First-principles data

## Cu2Pt3Co3 in R3m
EAM (force field) results
lowest optical phonon frequency at Γ (imaginary shown as negative): 32.83 1/cm

## Ge7Si3 in R3m, +1% biaxial strain in the (11-20) plane
Tersoff (force field) results
strain energy per atom: 2.470 meV per atom
⟨σ_∥⟩ (tension positive): 1.783 GPa

## In2PAs in I-42d
r²SCAN+D4 results
remark: without LO-TO splitting
maximum zone-center phonon frequency (no LO-TO splitting): 324 1/cm

## Ta2PdS5, sheet, on the lattice of PdTa2Se5
HSE03 results
calculated direct band gap: 0.703 eV

## tetragonal TiPbO3 in P4mm, -2% biaxial strain in the (001) plane
PBEsol results
lowest optical phonon frequency at Γ (imaginary shown as negative): 100.2 1/cm
mean electronic dielectric constant ε_∞: 6.713
orientationally averaged refractive index in the long-wavelength limit: 2.591
double refraction (n_e − n_o): -0.093
expt.: unstrained TiPbO3 (P4mm): electronic permittivity 6.25, refractive index 2.668 (ceramic, at 633 nm, 300 K, ellipsometry)

## TiWS3Se in P3m1, at 4.5 GPa
LDA results
density of states within about 0.2 eV of the Fermi energy: 0.295 states/eV per atom

## InScY6N8 in C2/m
PET-OMAD-S (machine-learned potential) results
volume per atom: 13.7 Å3/atom

## Al2Ga3Sb5 in C2
PBE results
CBM effective mass: 0.02 m_e

## HgZnSTe in R3m, at 8 GPa
Stillinger-Weber (force field) results
lowest optical phonon frequency at Γ (imaginary shown as negative): 60.19 1/cm

## Ta2CS in Amm2, +0.8% biaxial strain in the (001) plane
revPBE results
remark: doubtful: the average over energy may be far from the value at the Fermi level itself, and can even change the other way
density of states within about 0.4 eV of the Fermi energy: 0.327 states/eV per atom

## Nb3Te4 in P63/m
r²SCAN+SOC results
volume per atom: 26.5 Å3/atom
expt.: volume 25.69 Å³/atom (diffraction)

## Sn4GeSi3 in R3m, -1% biaxial strain in the (0001) plane
PBE results
density of states within about 0.2 eV of the Fermi energy: 0.222 states/eV per atom

## Be2C in Fm-3m
LDA results
volume per atom: 6.5 Å3/atom
expt.: volume 6.77 Å³/atom (diffraction)

## AlGaB3N5 in R3m
PBEsol results
CBM effective mass: 0.44 m_e

## In3Cu5O4 in Cm, at 3 GPa
PBEsol results
volume per atom: 15.0 Å3/atom

## MoWSSe3 in Cm, -0.8% biaxial strain in the (100) plane
GFN1-xTB (tight binding) results
calculated electronic band gap: 1.46 eV

## Ga2Sc8YLaN12 in C2/m
r2SCAN results
formation enthalpy: -1.60 eV atom⁻¹

## Na3Cl2Br in P-6m2, -3% biaxial strain in the (0001) plane
PBEsol results
volume per atom: 22.5 Å3/atom

## Mo3WS8 in Imm2
rev-vdW-DF2 results
volume per atom: 17.9 Å3/atom

## BiMgK in P4/nmm, +2.25% shear strain between [100] and [001]
r2SCAN results
strain energy per atom: 0.560 meV per atom
tangential stress: 0.239 GPa

## HfZr2N3 in C2/m, C2/m order
LDA results
remark: doubtful: it includes the strain energy of another functional's geometry
ΔE vs. Immm order: -0.729 meV per atom

## NbMoC2 in Pmm2, +0.5% biaxial strain in the (001) plane
PBEsol+SOC results
calculated electronic band gap: 0.00 eV

## RuSrO3 in I4/mcm, +2.25% biaxial strain in the (001) plane
PW91 results
net magnetization: 0.16 μ_B/atom
expt.: unstrained RuSrO3 (perovskite): saturation moment per atom 0.32 μB (approximate, ground state)

## Pd3Bi2Se2 in C2/m, -1% biaxial strain in the (100) plane
PBE results
volume per atom: 22.5 Å3/atom